Computed values

crystal	symmetry	system	functional	remark	result	experiment
Ba3In4O9	R-3, No. 148	-	GW (G₀W₀@HSE06)	-	calculated min. direct gap 3.397 eV	-
In3PAs2	Cmc2_1, No. 36	-	PBEsol	-	polycrystalline shear modulus in the Voigt-Reuss-Hill approximation 27.21 GPa; Young's modulus (Voigt–Reuss–Hill average) 70.65 GPa; νH 0.298; Vickers hardness predicted by an empirical model 4.109 GPa; isotropic aggregate VP 4.209 km s⁻¹; polycrystalline transverse sound velocity 2.257 km s⁻¹	-
GaNbO4	Pnc2, No. 30	-	M06	-	calculated min. direct gap 5.629 eV	-
NaSr2AcTe2Se2	P2/m	-	HSE06	-	mean bond length at the Te site for 6-fold coordination 3.232 angstrom; mean bond length at the Se site for 6-fold coordination 3.233 angstrom	-
Ni2In	Fd-3m	-	HSE12s	-	V/N 14 Å³/atom	Ni2In (P63/mmc): volume = 12.97 Å³/atom (diffraction)
Mg2CuSn	F-43m, No. 216	-	rev-vdW-DF2	-	calculated energy gap 0.0 eV	-
La3LuO6	P3m1, No. 156	-	optPBE-vdW	-	calculated min. direct gap 3.947 eV	-
LiZrPtGa	F-43m, No. 216	-	SCAN+rVV10	doubtful	reciprocal of the direction-averaged inverse hole effective mass 0.695 m_e	-
PdNi2Al	P4/mmm, No. 123	under 2.5 GPa	PBEsol+DMFT	-	largest persistent d-electron local moment in the paramagnet 0.221 μ_B; maximum short-time (τ = 0) d-shell moment 1.006 μ_B; quasiparticle mass enhancement 1.827	-
ScGaAlN3	P-3m1, No. 164	-	PBEsol	-	B0 231 GPa	-
InGa5Sb6	P3m1, No. 156	-	PBEsol	-	enthalpy of formation -0.1 eV per atom	-
ordered Sn0.25Ge0.125Si0.625	P3m1, No. 156	biaxially strained by +1.6% in the (0001) plane	r²SCAN	-	D(E) averaged from about 0.2 eV below to about 0.2 eV above EF 0.039 states/eV per atom; strain energy Es 6.444 meV/atom; mean in-plane stress σ∥ (positive = tensile) 2.655 GPa	-
LiLa2FeO6	R-3	-	PBEsol	not the ground state; without LO-TO splitting	highest-frequency Γ mode without LO–TO splitting 695 1/cm	-
MgSiPAs	I212121	-	MACE-MPA-0+D3(BJ) (machine-learned potential)	-	polycrystalline shear modulus in the Voigt-Reuss-Hill approximation 24.84 GPa; Young's modulus (Voigt–Reuss–Hill average) 67.36 GPa; νH 0.356; isotropic aggregate VP 6.062 km s⁻¹; polycrystalline transverse sound velocity 2.866 km s⁻¹; θD^el 344.1 K	-
SrCaMg4Zn2Sn2	Amm2	-	HSE12	-	V/N 26 Å³/atom	-
SrZrCu2Zn2	P-3m1, No. 164	-	HSE06	-	D(E) averaged from about 0.2 eV below to about 0.2 eV above EF 0.559 states/eV per atom	-
CsCaIrH6	F-43m, No. 216	-	DD-r2SCANH	-	calculated min. direct gap 5.450 eV	-
Ir2CuGa	Fm-3m, No. 225	-	HSE06	-	enthalpy of formation -0.2 eV per atom	-
Sr3La3P3Te2Se	Cm, No. 8	-	PBEsol	doubtful	εs 20	-
VH	Cccm	-	r2SCAN+rVV10	-	D(E) averaged from about 0.2 eV below to about 0.2 eV above EF 0.296 states/eV per atom; mean Fermi speed 4.545 10⁵ m/s	-
AuSn2Sb	R-3m	+3% biaxial strain in the (0001) plane	LAK	-	V/N 29 Å³/atom	-
Zn2GeO4	I-42m	-	r2SCAN0	-	calculated energy gap 5.1 eV	Zn2GeO4 (R-3): band gap = 4.68 eV
ZnGePAs	Cc	-	PBEsol	-	B0 76 GPa	-
AgAl3P2Te2	P-4m2, No. 115	-	PET-MAD-S 1.6 (machine-learned potential)	-	enthalpy of formation -0.5 eV per atom	-